- 1T-TiSe₂: r2SCAN+D4 shear modulus 23 GPa, Young's modulus 56 GPa
- Al3 Ru1 Zr2 (P6₃/mmc): r²SCAN bulk modulus 145 GPa
- Cu2WSe4 (I-42m): r2SCAN+rVV10 density 6.33 g/cm³, energy above competing phases 6 meV/atom, cohesive energy 4.29 eV/atom
- In1 Ni6 Si1 (P4/mmm), species: O2: r²SCAN energy given off on taking up O2 7.32 eV per molecule, mass that the first step takes up as O2 6.5 %
- Al8 Cr4 Ho1 (I4/mmm), (111) slab: r²SCAN surface energy 1.66 J/m²
- Ti5TaCo4 (P4/mmm): r²SCAN (remark: the magnetic order is undecided) largest atomic moment 1.41 μB, magnetisation 0.27 T, size of the spin polarisation at Fermi level 31 %, lead of parallel spins over the best other order 2 meV per magnetic atom
- Hf1 Mo1 (Pm3̄m): r2SCAN+rVV10 density 12.69 g/cm³, cohesive energy 6.29 eV/atom, states at Fermi level 1.799 per eV per atom
- Ca12Al14O33 (I-4): r²SCAN volume 14.5 Å³ per atom
- Cu1 S1 Sc1 Se1 (C2/m): r2SCAN+rVV10 energy of formation -1.40 eV per atom
- In3 O6 V1 (Ia3̄): r²SCAN shear modulus 70 GPa, Young's modulus 185 GPa
- Al2 S3 (R3̄m): vdW-DF-cx density 2.73 g/cm³, energy above competing phases 55 meV/atom [experiment: Al2 S3 (wurtzite, P63mc): density = 2.55 g/cm³]
- Ag16Ge7O20(CO4) (P1): HSE volume 14.3 Å³ per atom
- Ga1 Nd1 Sb2 (I4̄2d), face: (0 0 1): r2SCAN+rVV10, with faces that a learned potential relaxed and DFT didn't formation energy of a 5 nm particle, from slabs that a learned potential relaxed and DFT didn't -0.590 eV per atom
- beta-MoB2 (R-3m): r2SCAN+rVV10 volume 9.1 Å³ per atom [experiment: MoB2 (P6/mmm): volume = 8.36 Å³/atom (diffraction)]
- 4H-SrMnO₃ (P6₃/mmc): r2SCAN+U+rVV10 largest atomic moment 2.49 μB, magnetisation 0.00 T, lead of parallel spins over the best other order -75 meV per magnetic atom [experiment: SrMnO3 (Pm-3m): ordered moment = 2.6 μB (for Mn, 77 K, neutron diffraction)]
- N11 Si6 Sm3 (P4bm): r²SCAN volume 12.2 Å³ per atom
- GdInO3 (P63cm), interstitial Zn: r²SCAN voltage for one added Zn atom -1.53 V, volume that one added Zn atom takes up 18.2 Å³, change of the cell's net moment with one Zn atom added 0.00 μB
- Co2 Si3 (P3̄m1): r²SCAN volume 11.6 Å³ per atom
- Cr1 Hf4 N5 (R3̄m), neutral nitrogen vacancy defect (VN), nitrogen-rich environment: r²SCAN defect formation energy 2.71 eV
- In2 Se6 Zn3 (P3m1): r2SCAN+rVV10 volume 24.6 Å³ per atom
- ordered Mg₀.₂Zn₀.₈Se (P3m1): r²SCAN shear modulus 26 GPa, Young's modulus 68 GPa
- Cd1 Cu2 S3 Sn1 Te1 (Cm): r²SCAN energy of formation -0.44 eV per atom
- F5 Pb1 Y1 (C2/c): r²SCAN density 6.63 g/cm³, energy above competing phases 20 meV/atom, cohesive energy 5.28 eV/atom
- ZrAs (Fm-3m): r²SCAN calculated band gap 0.00 eV [experiment: ZrAs (P63/mmc): band gap = 0 eV (metallic, no gap)]
- YCo4B (P6/mmm): revTPSS largest atomic moment 1.70 μB, magnetisation 0.61 T, size of the spin polarisation at Fermi level 67 %, lead of parallel spins over the best other order 24 meV per magnetic atom [experiment: ordered moment = 0.6 μB (powder, for Co, neutron diffraction), saturation moment per atom = 0.443 μB]
- Be1 Hf1 Te1 (P4/nmm): r2SCAN+rVV10 largest atomic moment 0.35 μB, magnetisation 0.00 T, size of the spin polarisation at Fermi level 0.00 %, lead of parallel spins over the best other order -6 meV per magnetic atom
- Nb5 Te4 (I4/m), (110) slab: RPBE adsorption energy of H by RPBE 0.31 eV, adsorption energy of N by RPBE 0.35 eV, adsorption energy of H less that of N by RPBE -0.044 eV
- Co2 Si2 Zr1 (I4/mmm), (103) slab, slab: large: RPBE adsorption energy of N by RPBE -0.84 eV
- rock salt InAs, fluorine interstitial defect (Fᵢ): r²SCAN (remark: with the framework broken) binding energy of one added F atom 2.95 eV
- DyBr2Cl (C2/m): HSE (remark: 4f levels left out) band gap of a free layer in HSE06 5.41 eV
- Ni5 Rh6 (P1̄): r²SCAN (remark: 77% if the elements aren't told apart) share of the equilibrium shape on its main form of face 20 %
- Ag1 Cr5 S8 (P2₁/m): r²SCAN (remark: the magnetic order is undecided) net moment 0.00 μB per atom